First-principles data

| compound | symmetry | system | functional | result | expt. |
|---|---|---|---|---|---|
| trigonal ordered Hg0.5Zn0.5S0.875Se0.125 | P3m1 | - | r2SCAN | lowest zone-center optical phonon frequency (negative if imaginary) 11.09 1/cm | - |
| monoclinic ordered LaAlTe0.5Se1.5 | Pm | constrained to the La2Ga2TeSe3 lattice | r2SCAN | lowest zone-center optical phonon frequency (negative if imaginary) 75.70 1/cm | - |
| TiZnNi6 | Cmmm | on the lattice of ZrTiNi6 | PBEsol | lowest zone-center optical phonon frequency (negative if imaginary) 98.41 1/cm | - |
| rhombohedral AgBr3 | R-3m | - | GFN1-xTB (tight binding) | lowest zone-center optical phonon frequency (negative if imaginary) 60.16 1/cm | - |
| Tl3H2F | Immm | at 1.5 GPa | PBEsol | lowest zone-center optical phonon frequency (negative if imaginary) -468.7 1/cm | - |
| Mg5HgS2Te4 | P3m1 | - | PET-OMat-S (machine-learned potential) | lowest zone-center optical phonon frequency (negative if imaginary) 19.29 1/cm | - |
| tetragonal MnAlPb | I4mm | - | PBEsol | lowest zone-center optical phonon frequency (negative if imaginary) 74.01 1/cm | - |
| V6CN5 | P-3m1 | - | PBEsol | lowest zone-center optical phonon frequency (negative if imaginary) 108.8 1/cm | - |
| 3R-NbS2 | R3m | sheared by +1.5% between the [11-20] and [0001] axes | r²SCAN+D3(BJ) | lowest zone-center optical phonon frequency (negative if imaginary) 218.7 1/cm | - |
| monoclinic InAl2GaAsBi3 | Pm | - | r2SCAN | lowest zone-center optical phonon frequency (negative if imaginary) 20.89 1/cm | - |
| tetragonal Cu2CdSiSe4 | I-42m | - | LC-ωPBE | lowest zone-center optical phonon frequency (negative if imaginary) 52.32 1/cm | - |
| rhombohedral Cd3Be2SSe4 | R3m | - | SevenNet-l3i5 (machine-learned potential) | lowest zone-center optical phonon frequency (negative if imaginary) 22.58 1/cm | - |
| PCl3 | P63 | at 0.5 GPa | LDA | lowest zone-center optical phonon frequency (negative if imaginary) 65.77 1/cm | - |
| half-Heusler ZrRuTe | - | uniaxial strain ε = +0.8% along [111] | N12 | lowest zone-center optical phonon frequency (negative if imaginary) 185.2 1/cm | - |
| rhombohedral RbBe2BO3F2 | R32 | - | PBEsol | lowest zone-center optical phonon frequency (negative if imaginary) 72.62 1/cm; one-third of the trace of the high-frequency dielectric tensor 2.250; orientationally averaged refractive index in the long-wavelength limit 1.500; double refraction (ne − no) -0.081 | size of the birefringence 0.078 (at 400 nm) |
| Hg2Zn3Se4Te | R3m | +0.5% biaxial strain in the (0001) plane | Stillinger-Weber (force field) | lowest zone-center optical phonon frequency (negative if imaginary) 30.93 1/cm | - |